Zr3RuZn2 in P-3m1 by MACE-MPA-0 (machine-learned potential) => Voigt–Reuss–Hill shear modulus 42.00 GPa, E_VRH 113.9 GPa, c11 197.3 GPa, c12 108.7 GPa, c13 91.15 GPa, c33 207.1 GPa
MgLa7 in Fm-3m, neutral Mg vacancy, 32-atom cell, Mg-rich by PBEsol => energy of formation 1.90 eV
V5Al3 in C2/m, vanadium-site molybdenum (next to 4 Al and 8 V), 1-in-20 replacement by PET-OMat-S (machine-learned potential) => substitution energy E_sub 0.25 eV
(110) Mg2AuAg surface in Fm-3m, film thickness 18.5 Å by r2SCAN => density of states within about 0.2 eV of the Fermi energy 0.290 states/eV per atom
olivine-type cobalt(III) phosphate, phosphorus-site arsenic, 25% As substitution by r2SCANh (remark: not the ground state; doubtful) => computed widest DOS gap near the Fermi level E_F 0.438 eV
Cs3AgO in P63/mmc by evGW@r2SCAN => computed band-gap energy 2.46 eV
B1 silver fluoride by rev-vdW-DF2 => computed band-gap energy 0.00 eV; vs experimental value: band gap 2.8 eV (4.8 K)
CuCoNiS4 in Imma, neutral Cu vacancy, 28-atom cell, from the pure elements by TM (remark: doubtful: it includes the strain energy of another functional's geometry) => energy of formation 0.85 eV
(10-10) RhPt2Ga2 surface in P-3m1, film thickness 10.7 Å by HSE06 (remark: doubtful: it includes the strain energy of another functional's geometry) => γ_surf 2.00 J m-2
Hf2ZrS4Se2, neutral missing sulfur atom (site 3 of 4) in a sheet, simulation box of 27 atoms by HSE06 (remark: doubtful) => net spin magnetic moment per cell 2 Bohr magnetons
(110) TlCuZrSe3 surface in Cmcm, film thickness 11.0 Å by HLE16 => VBM depth below vacuum 6.20 eV
LiNaPb2Br4Cl2 in P1 by rev-vdW-DF2 => computed band-gap energy 3.13 eV
(010) AlBN2 surface in Pc, film thickness 5.6 Å by r2SCAN+rVV10 (remark: doubtful: it includes the strain energy of another functional's geometry) => γ_surf 2.65 J m-2
(100) matlockite-type BaFCl surface, film thickness 8.7 Å by r2SCAN => computed minimum direct band gap 5.896 eV
(100) Co5Pd2 surface in C2/m, film thickness 8.4 Å by PBEsol => γ_surf 2.39 J m-2
potassium difluorophosphate in Pnma, neutral missing phosphorus atom, supercell size: 24 atoms, reference: pure elements by SCAN+rVV10 (remark: doubtful: it includes the strain energy of another functional's geometry) => energy of formation 10.71 eV
RaRhF6 in R-3m by r2SCAN => heat of formation -2.72 eV/atom
(10-10) Li2BaMg2Si2 surface in R-3m, film thickness 3.9 Å by r2SCAN => density of states within about 0.2 eV of the Fermi energy 0.319 states/eV per atom
Mg3MnSn2Br18 in P-1 by mBEEF (remark: doubtful: it includes the strain energy of another functional's geometry) => heat of formation -1.03 eV/atom
WMoTe4, Cr substituting for W in a sheet, 1 in 6 by vdW-DF3-opt2 => VBM depth below vacuum 5.06 eV
ordered K0.2Na0.8I in Immm by PBEsol (remark: without LO-TO splitting) => highest phonon wavenumber at q = 0 (without LO–TO splitting) 158 cm^-1
Ta5B2Si in Fmmm, In substituting for Si, 1 in 4 by MS1 (remark: doubtful: it includes the strain energy of another functional's geometry) => substitution energy E_sub 3.00 eV
SrBi2HfO6 in R3 by MACE-MPA-0 (machine-learned potential) => volume per atom 16.1 Å^3/atom
ordered Hf0.5Ti0.5N in R-3m, neutral titanium-on-hafnium antisite defect, simulation box of 28 atoms by r2SCAN => mean outward NN displacement Δr around the defect -0.014 Å, largest displacement magnitude among host-lattice atoms 0.062 Å
MgCd2HgSe4 in I-42m by SevenNet-l3i5 (machine-learned potential) => Voigt–Reuss–Hill shear modulus 14.24 GPa, E_VRH 38.52 GPa, c11 54.59 GPa, c12 37.60 GPa, c13 37.79 GPa, c33 55.78 GPa
MgZnAgF5 in Cmc21 by PET-MAD-S 1.6 (machine-learned potential) => bulk modulus B_0 73 GPa
Zr2TiS6, sheet by HSE06 => VBM depth below vacuum 6.92 eV
Li2MgGeS4 in I-4, neutral missing sulfur atom, supercell size: 32 atoms, reference: pure elements by MACE-MPA-0 (machine-learned potential) => energy of formation 2.40 eV
(001) AuCu2 surface in I41/amd, film thickness 11.5 Å by PBEsol => work function φ 4.95 eV
magnesium iodide in R-3m by HISS => electron effective mass 0.54 mₑ
(010) Sc6Ir5Pt surface in Cmmm, film thickness 6.6 Å by r2SCAN => work function φ 4.24 eV
Mg2PdO4 in Cmmm, oxygen-site sulfur (4-fold site), 6.25% S substitution by DD-RSH-CAM => computed widest DOS gap near the Fermi level E_F 3.800 eV, computed HOMO-LUMO gap 3.800 eV